Simulation summary

At the DFT-PBE level, Rb<sub>2</sub>Tl(BF<sub>4</sub>)<sub>3</sub> (Imm2, #44) shows an E<sub>f</sub> of -2.87 eV/atom.
According to DFT-r2SCAN, Rb<sub>2</sub>Zr<sub>4</sub>O<sub>9</sub> (R-3m, #166) has an E<sub>f</sub> of -3.24 eV/atom.
At the PBE+U level, KFe<sub>3</sub>O<sub>5</sub> (R32, #155) shows an E<sub>f</sub> of -1.69 eV/atom.
According to DFT-r2SCAN, Nd<sub>2</sub>Ru<sub>3</sub>Si<sub>3</sub> (P4/nmm, #129) has an E<sub>f</sub> of -0.90 eV/atom.
According to DFT-PBE, LiLaGdTe3 (Cmcm) has an E<sub>f</sub> of -1.38 eV/atom.
According to DFT-r2SCAN, Sc5Ga3 (C2/m) has an E<sub>f</sub> of -0.60 eV/atom. Measurements on Sc5Ga3 (P63/mcm) find a formation enthalpy of -475.2 kJ/mol, or -0.6156 eV/atom (powder, 298 K, direct synthesis calorimetry).
According to r²SCAN+rVV10, LiSrP (P6<sub>3</sub>/mmc, #194) has an E<sub>f</sub> of -1.16 eV/atom.
At the r²SCAN+rVV10 level, TiBrF<sub>3</sub> (P4/mmm, #123) shows an E<sub>f</sub> of -3.02 eV/atom.
At the DFT-r2SCAN level, YMoN<sub>3</sub> (Pnma, #62) shows an E<sub>f</sub> of -1.11 eV/atom.
At the r²SCAN+U level, Zn<sub>2</sub>FeCr<sub>3</sub>O<sub>8</sub> (R-3m, #166) shows an E<sub>f</sub> of -2.12 eV/atom.
At the DFT-r2SCAN level, PdCuSn (P6<sub>3</sub>/mmc, #194) shows an E<sub>f</sub> of -0.18 eV/atom.
According to DFT-r2SCAN, Ba<sub>4</sub>Mn<sub>2</sub>Fe<sub>2</sub>O<sub>9</sub> (P2, #3) has an E<sub>f</sub> of -2.33 eV/atom.